Computed values

Task: estimate the WC result for Ta₂W₂SeSTe₆ (Pm).
Answer: mean atomic volume 24 Å3/atom

Task: estimate the LDA result for a 2D sheet of BiAgOCl₂ (Cmcm) (2-layer-thick film).
Answer: cleavage energy Ecl 1.1 J/m²

Q: What does optB88-vdW give for HfSn₄Ge₃N₈ (Pm)?
A: The harmonic mean of the directional hole effective masses is 0.631 mₑ and the energy relative to the composition-weighted average of SnGeN₂ and SnHfN₂ in their Ima2 forms is -0.220 meV atom⁻¹.

Q: What does GLLB-SC give for a 2D sheet of ordered Hf₀.₅Zr₀.₅S₂ (C2/m) (1 layer thick)?
A: The calculated electronic band gap is 2.2 eV.

Q: What does LDA give for Ni₂B(101) surface (I4/mcm) (film thickness 8.1 Å) (remark: doubtful: it includes the strain energy of another functional's geometry)?
A: The specific surface energy is 3.2 J/m².

Task: estimate the HSE06@PBE result for SrSO₃(010) surface (P2₁/m) (film thickness 13.1 Å).
Answer: E_vac − E_CBM 1.4 eV

Task: estimate the r²SCAN+D3(BJ) result for a 2D sheet of rhombohedral Sb₂Se₃ (3-layer-thick film).
Answer: ionization energy 5.3 eV
In experiments on Sb2Se3 (orthorhombic, Pbnm setting, Pnma), the ionisation energy is 5.13 eV ((100) face, XPS valence band edge and secondary electron cut-off).

Q: What does PBE+D3(BJ) give for a sheet of MgCdI4 (C2/m) (1 layer)?
A: The formation enthalpy is -1.1 eV atom⁻¹.

Q: What does PBEsol give for fcc Rh?
A: The DOS within ~0.4 eV of EF is 1.342 states/eV per atom.

Q: What does PBEsol give for ordered Mg₀.₇₅Zn₀.₂₅F₂ (Immm) (remark: doubtful)?
A: The harmonic mean of the directional hole effective masses is 2.081 mₑ.

Q: What does r2SCAN give for Be₄CdS₃Se₂(112̄0) surface (R3m) (film thickness 5.4 Å)?
A: The calculated min. direct gap is 2.895 eV.

Q: What does PET-OMat-S (machine-learned potential) give for Sn₂V (Fddd)?
A: The mean atomic volume is 20 Å3/atom.
Experiment gives it a volume of 20.24 Å³/atom (diffraction).

Q: What does LDA give for the neutral cadmium vacancy (V(Cd)) in HgCdSSe (P3m1) (supercell size: 36 atoms, reference: pure elements)?
A: The defect formation energy is 2.9 eV.

Q: What does r²SCAN+SOC give for HfTiCN (R3m) (remark: doubtful: it includes the strain energy of another functional's geometry)?
A: The formation enthalpy is -1.5 eV atom⁻¹.

Q: What does SevenNet-0 (machine-learned potential) give for a neutral oxygen interstitial defect (Oᵢ) in ordered HfS₁.₅Te₀.₅ (P3m1) (supercell size: 24 atoms, reference: pure elements) (remark: doubtful: it includes the strain energy of another functional's geometry)?
A: The defect formation energy is -1.9 eV.

Q: What does vdW-DF2 give for a 2D sheet of Ta₂PdS₃Se₃ (Cm) (2-layer-thick film)?
A: The DOS within ~0.2 eV of EF is 0.128 states/eV per atom.